Calculated properties

When CaMoO4 (I41/a) is measured, the volume is 12.98 Å³/atom (diffraction). scheelite-type CaMoO4 in I41/a was studied in HSEsol, where its cell volume per atom equals 12.6 Å3/atom.

In experiments on Zn2In2S5 (R3m), the volume is 22.00 Å³/atom (diffraction). Within revPBE+D3, Zn2In2S5 in R3m is found to have a cell volume per atom of 21.5 Å3/atom.

When HoRh (Pm-3m) is measured, the volume is 19.44 Å³/atom (diffraction). HoRh in Pm-3m was studied in MACE-MPA-0 (a learned potential that was trained on PBE), at its own relaxed structure and not DFT's, where its cell volume per atom equals 19.8 Å3/atom.

Measurements on YGa2 (P6/mmm) find a volume of 21.05 Å³/atom (diffraction). YGa2 in P6/mmm was studied in HSE06+D3, where its cell volume per atom equals 19.9 Å3/atom.

Nb2SnC MAX phase was studied in rVV10, where its cell volume per atom equals 16.4 Å3/atom.

monoclinic Al2Mo3O12 was studied in RPBE, where its cell volume per atom equals 16.3 Å3/atom.

In experiments on Tl2Hg3S4 (C2/c), the volume is 25.07 Å³/atom (293 K, diffraction). Within RPBE, Tl2Hg3S4 in C2/c (remark: it relaxed far from the starting structure) is found to have a cell volume per atom of 39.5 Å3/atom.

Experimentally, La4FeSb2Se10 (Pbcm) has a volume of 25.19 Å³/atom (293 K, diffraction). Within HSE06+D3, La4FeSb2Se10 in Pbcm (remark: D3 may have made this false) is found to have a cell volume per atom of 24.4 Å3/atom.

When CsYZnSe3 (Cmcm) is measured, the volume is 29.82 Å³/atom (153 K, diffraction). CsYZnSe3 in Cmcm was studied in HSE, where its cell volume per atom equals 30.9 Å3/atom.

In the lab, UO2 (Fm-3m) shows a volume of 13.63 Å³/atom (diffraction). UO2 in Fm-3m was studied in MS2, where its cell volume per atom equals 13.3 Å3/atom.

Measurements on GaV4S8 (F-43m) find a volume of 17.34 Å³/atom (diffraction). lacunar spinel GaV4S8 in F-43m was studied in HSE, where its cell volume per atom equals 18.4 Å3/atom.

Experimentally, CrC6O6 (Pnma) has a volume of 14.88 Å³/atom (11 K, diffraction). CrC6O6 in Pnma was studied in optB88-vdW, where its cell volume per atom equals 14.7 Å3/atom.

Experimentally, BiSI (Pnma) has a volume of 29.62 Å³/atom (diffraction). Within HSEsol, demicheleite-(I) (BiSI) in Pnma is found to have a cell volume per atom of 30.3 Å3/atom.

Measurements on Mg2Cu (Fddd) find a volume of 18.22 Å³/atom (diffraction). Within PBE+D3, Mg2Cu in Fddd is found to have a cell volume per atom of 17.2 Å3/atom.

Experimentally, YPd3 (Pm-3m) has a volume of 16.74 Å³/atom (diffraction). L12 YPd3 was studied in BLYP, where its cell volume per atom equals 18.6 Å3/atom.

In experiments on Rb2AgVS4 (Fddd), the volume is 28.16 Å³/atom (diffraction). Within BLYP, Rb2AgVS4 in Fddd is found to have a cell volume per atom of 32.3 Å3/atom.